Computed values

r²SCAN run on cubic CaLaAg2 in Fm-3m finished: computed energy gap = 0.00 eV
mBEEF run on CuAgGe2N2O2 in Pm finished: m_h* (harmonic average over directions) = 1.077 m_0, mixing energy relative to CuGeNO and AgGeNO in the Pmc21 structure = -7.728 meV atom⁻¹
LDA run on tetragonal beryllium telluride in P4_2/mnm finished: volume = 22.5 Å^3/atom
LDA run on rhombohedral ZrGe5N8 in R-3m finished: volume = 10.3 Å^3/atom
r2SCAN+rVV10 run on orthorhombic Ba2Cu3P in Pmm2 (remark: doubtful: it includes the strain energy of another functional's geometry) finished: ΔE_f = -0.38 eV atom⁻¹
PBEsol run on CaZn2P2 in P-3m1, +1.5% biaxial strain in the (0001) plane finished: volume = 18.9 Å^3/atom [experiment: unstrained CaZn2P2 (P-3m1): volume 19.31 Å³/atom (diffraction)]
MACE-MPA-0 (machine-learned potential) run on orthorhombic In4AuSb4As in Imm2 finished: v_t (polycrystal) = 1.634 km s⁻¹, θ_D from the mean sound velocity = 169.5 K
PBEsol+D3(BJ) run on orthorhombic In2Al2NP3 in Amm2, -4.5% biaxial strain in the (001) plane finished: computed energy gap = 0.00 eV